Experiment gives AlAs (F-43m) a smallest direct gap of 3.14 eV (zincblende, 300 K, transmission). With rMGGAC, we obtain for zinc-blende aluminum arsenide (F-43m) a calculated smallest direct gap of 3.677 eV.
Calculations on Sc2GaAlN4 (P4/mmm) (-1.2% biaxial strain in the (001) plane) with rev-vdW-DF2 yield a calculated smallest direct gap of 0.731 eV.
With DD-r2SCANH, we obtain for PbSi4C5 (Imm2) a calculated smallest direct gap of 1.765 eV.
Calculations on wolframite-type gallium tantalate (P2/c) (under biaxial strain of -2.4% in the (001) plane) with B3LYP yield a calculated smallest direct gap of 5.575 eV, an energy relative to the unstrained cell of 15.03 meV/atom and a mean in-plane stress, positive in tension of -9.603 GPa.
With PBEsol+D3(BJ), we obtain for AgHgPSe4 (Pc) a calculated smallest direct gap of 0.924 eV.
With HSE06, we obtain for Fr2Na3I2Br3 (C2/m) a calculated smallest direct gap of 4.552 eV.
Calculations on Cs2P2SO5 (Imm2) (ε_biax = +2% in the (001) plane, all other strains zero) with PBEsol yield a calculated smallest direct gap of 4.089 eV.
Calculations on In2Al2PAs3 (Cm) with N12-SX yield a calculated smallest direct gap of 1.636 eV.
Measurements on K3Sb (P63/mmc) find a band gap of 1.1 eV (hexagonal, n-type photocathode). With DD-RSH-CAM, we obtain for hexagonal potassium antimonide a calculated smallest direct gap of 1.055 eV.
Calculations on NbVO5 (Pnma) with r2SCAN yield a calculated smallest direct gap of 2.378 eV.
With rMS-RPBEl, we obtain for Ga2AlBAs4 (R3m) a calculated smallest direct gap of 0.294 eV.
With HSEsol+SOC, we obtain for Cd3Zn4S7 (R3m) a calculated smallest direct gap of 2.350 eV.
Measurements on Bi2OS2 (P4/nmm) find an optical gap of 0.99 eV (from a Tauc plot that assumes a direct transition, at an unstated temperature, by diffuse reflectance, on a powder). Calculations on Bi2OS2 (Cmc21) with HSE06 yield a calculated smallest direct gap of 2.181 eV.
With r2SCAN, we obtain for KAgF2 (P63/mmc) (under biaxial strain of +1.5% in the (11-20) plane) a calculated smallest direct gap of 2.510 eV.
Calculations on FrLi3S2 (P-3m1) (under biaxial strain of -2% in the (10-10) plane) with LDA yield a calculated smallest direct gap of 2.539 eV.
With DD-RSH-CAM, we obtain for BiGaO3 (R3c) (at the lattice parameters of BiAlO3) a calculated smallest direct gap of 4.980 eV.
In the lab, unstrained In2O3 (bixbyite, Ia-3) shows a band gap of 2.9 eV. With r2SCAN+D3(BJ)+SOC, we obtain for corundum-type indium oxide (under biaxial strain of +1.5% in the (11-20) plane) a calculated smallest direct gap of 1.743 eV.
In experiments on unstrained RuSi (P213), the band gap is 0.31 eV (activated resistivity). With rSCAN, we obtain for B20 ruthenium monosilicide (under biaxial strain of -3% in the (111) plane) a calculated smallest direct gap of 0.299 eV.
Calculations on Li2Mg2TlGaO6 (C2) (ε_biax = +1.5% in the (001) plane, all other strains zero) with r2SCAN yield a calculated smallest direct gap of 2.472 eV.
With evGW0@r2SCAN, we obtain for ScGe2GaSeS4 (Cm) (at the lattice parameters of ScGe2SbSeS4) a calculated smallest direct gap of 1.572 eV.
With rVV10, we obtain for Sr3La2O6 (I4/mmm) a calculated smallest direct gap of 1.662 eV.
Calculations on GaAl3P2As2 (Amm2) (at a pressure of 2 GPa) with LDA yield a calculated smallest direct gap of 1.327 eV.
With HSE06, we obtain for WMo2STe3Se2 (Cm) (+3% biaxial strain in the (001) plane, other dimensions held) a calculated smallest direct gap of 1.391 eV.
Calculations on MgHg2Zn2S5 (R3m) with DSH yield a calculated smallest direct gap of 2.124 eV.
With HSE06, we obtain for MgHfF6 (C2/m) a calculated smallest direct gap of 9.738 eV.
With LDA, we obtain for C2INO (P-1) (at a pressure of 8 GPa) a calculated smallest direct gap of 0.890 eV.
In the lab, ZnO (adamantine, P63mc) shows a band gap of 3.3 eV (300 K). Calculations on ZnO (P3m1) with QSGW yield a calculated smallest direct gap of 3.842 eV.
When unstrained MgSe (zincblende, F-43m) is measured, the band gap is 4.0 eV. Calculations on B3 magnesium selenide (under biaxial strain of +1.5% in the (111) plane) with HSE06 yield a calculated smallest direct gap of 3.443 eV, an energy relative to the unstrained cell of 3.211 meV/atom and a mean in-plane stress, positive in tension of 1.334 GPa.
Calculations on double perovskite strontium aluminum niobate with DD-r2SCANH yield a calculated smallest direct gap of 5.484 eV.
Calculations on NaIBr2 (R-3m) with DD-RSH-CAM yield a calculated smallest direct gap of 3.458 eV.
With HSE06, we obtain for BeZnTe2 (R3m) a calculated smallest direct gap of 2.971 eV.
With DSH, we obtain for Ca2Zn2SeS3 (C2) a calculated smallest direct gap of 3.867 eV.